Simulation summary

At the HSE06 hybrid DFT level, BiUO4 (R-3m) shows a magnetization M of 0.0 Bohr magnetons per atom.
According to r²SCAN+U, FeCrO3 (R-3) has a heat of formation of -2.0 eV per atom.
At the r2SCAN meta-GGA level, CaC2 (C2/m) shows a magnetization M of 0.0 Bohr magnetons per atom.
At the r2SCAN meta-GGA level, NbV3Mn6 (P4/mmm) shows a magnetization M of 0.0 Bohr magnetons per atom.
At the r²SCAN+U level, Y2Ni2O5 (Pmc21) shows a heat of formation of -2.7 eV per atom.
At the r²SCAN+rVV10 level, BiSb2S5 (R-3m) (remark: the magnetic order is undecided) shows a maximum on-site magnetic moment of 0.07 μ_B, a volume magnetization μ_0M of 0.01 T, an absolute value of the spin polarization at E_F of 5 % and an E(lowest non-FM order) − E(FM) of 1 meV per magnetic atom.
According to r²SCAN+rVV10, B2SeS2 (I-42d) (treated as non-magnetic) has a heat of formation of -0.4 eV per atom.
At the r²SCAN+U level, C2/c FeSiO3 clinopyroxene shows a shear modulus μ of 40 GPa and a tensile modulus of 104 GPa. In the lab, FeSiO3 (Pbca) shows a shear modulus of 52 GPa (295 K, Voigt-Reuss-Hill average of measured elastic constants).
According to r²SCAN+rVV10, MoSe3 (C2) has a magnetization M of 0.0 Bohr magnetons per atom.
At the r²SCAN+U level, clinopyroxene ZnSiO3 (C2/c) (treated as non-magnetic) shows a heat of formation of -2.6 eV per atom. When ZnSiO3 (monoclinic, C2/c) is measured, the formation enthalpy is -1262 kJ/mol (298 K).
At the r²SCAN+rVV10 level, NbCoAs2 (Pnma) shows a density of 7.81 g/cm³, an E_coh per atom of 4.76 eV per atom and a density of states at the Fermi level of 0.605 per eV per atom.
At the r2SCAN meta-GGA level, tetragonal BaCoS2 shows a heat of formation of -1.4 eV per atom.